Simulation summary

CsNiCl3-type CsCdBr3 was studied in PET-OMat-S (machine-learned potential), where its mean atomic volume equals 37.6 Å^3/atom. Experiment gives CsCdBr3 (P63mc) a volume of 34.87 Å³/atom (293 K, diffraction).
Within PBEsol, hexagonal LiIO3 (+1% uniaxial strain along [0001]) is found to have a mean atomic volume of 12.9 Å^3/atom. In experiments on unstrained LiIO3 (P63), the volume is 13.44 Å³/atom (diffraction).
Within LDA, Pb2SiC (space group P-6m2) is found to have a computed VBM–CBM gap of 0.00 eV.
Within LAK, InAlCO (space group P3m1) (-1.2% biaxial strain in the (0001) plane) (remark: doubtful: the average over energy may be far from the value at the Fermi level itself, and can even change the other way) is found to have a N(E) within ~0.2 eV of E_F of 0.084 states/eV per atom.
Ga3AlO6 (space group Cm) was studied in MACE-MPA-0+D3(BJ) (machine-learned potential), where its mean atomic volume equals 10.5 Å^3/atom.
SnSiO4 (space group Cmmm) (+0.75% biaxial strain in the (010) plane) was studied in PBEsol, where its elastic strain energy equals 2.306 meV atom⁻¹ and its mean in-plane normal stress in the tension-positive convention equals 5.242 GPa.
Within LDA, zinc-blende CdTe (space group F-43m) is found to have a ΔE relative to the B1 phase of -14.01 meV atom⁻¹.
CsPtFeF5 (space group Imma) was studied in PBE+U, where its net magnetic moment μ equals 0.00 μB per atom.
Ge2As2STe4 (space group Cm) was studied in SevenNet-l3i5 (machine-learned potential), where its heat of formation equals -0.04 eV per atom.
Within rSCAN, anatase-type IrO2 (remark: doubtful: it includes the strain energy of another functional's geometry) is found to have a heat of formation of -0.65 eV per atom. In experiments on IrO2 (P42/mnm), the formation enthalpy is -242.7 kJ/mol, or -0.8385 eV/atom (298.15 K).
Ti2CrSi6 (space group C222) was studied in PBE, where its heat of formation equals -0.44 eV per atom.
Within PBEsol, rock-salt GeSe (space group Fm-3m) is found to have a unit cell dimension a of 5.561 angstrom, a calculated density of 5.856 g/cm^3 and a nearest-neighbor distance averaged over all atoms of 2.780 angstrom. Measurements on it find a = 5.73 Å (high-temperature cubic B1). Measurements on GeSe (Pnma) find a density of 5.6 g/cm³.
Within PBEsol, Ti8Si5Ge3 (space group P2/m) (+1% uniaxial strain along [001]) is found to have a longest Si–neighbour distance in the first coordination sphere of 3.020 angstrom and an average transverse strain of -0.386 %.
Fe4CoPtNi4 (space group Pm) (+4.5% biaxial strain in the (001) plane, other dimensions held) was studied in PBE, where its net magnetic moment μ equals 1.59 μB per atom.
Within r2SCAN, 6H-SiC (space group P63mc) (started as P63mc (form 2)) is found to have a mean atomic volume of 10.3 Å^3/atom. In the lab, it shows a volume of 10.36 Å³/atom (6-layer polytype, diffraction).
W3HfS8 (space group P-6m2) (-3% biaxial strain in the (0001) plane) was studied in PBE, where its N(E) within ~0.4 eV of E_F equals 0.123 states/eV per atom.
Na2TiWO6 (space group R3) (-1.5% uniaxial strain along [11-20], other dimensions held) was studied in GLLB-SC, where its computed VBM–CBM gap equals 4.05 eV.
Within LDA, HfNi12Ga3 (space group P4/mmm) (-1% biaxial strain in the (001) plane) is found to have a mean atomic volume of 10.9 Å^3/atom.
Mn2FeTaO6 (space group R3) was studied in PBE+U, where its heat of formation equals -2.42 eV per atom.
Within GFN1-xTB (tight binding), a free-standing 2D crystal of NbSSe (+3% biaxial strain in its plane) is found to have a lowest zone-centre optic mode frequency (negative when imaginary) of 128.8 1/cm.
Within PBEsol, PdRuCo8 (space group P2/m) (-3% biaxial strain in the (010) plane, other dimensions held) is found to have a nearest-neighbor distance averaged over all atoms of 2.379 angstrom, a shortest bond length from Pd to its first coordination sphere of 2.458 angstrom and a longest Pd–neighbour distance in the first coordination sphere of 2.530 angstrom.
Within PBE+D3(BJ), 1T-TaS2 (space group P-3m1) is found to have a mean atomic volume of 18.5 Å^3/atom. Experimentally, TaS2 (Fmm2) has a volume of 35.06 Å³/atom (diffraction).
Al2TeSe (space group R3m) was studied in LDA (remark: doubtful), where its conduction-band effective mass equals 0.37 m₀.
Sn3Si5 (space group Cmm2) (+2% uniaxial strain along [100], other dimensions held) was studied in HSE06, where its computed lowest direct bandgap equals 0.409 eV.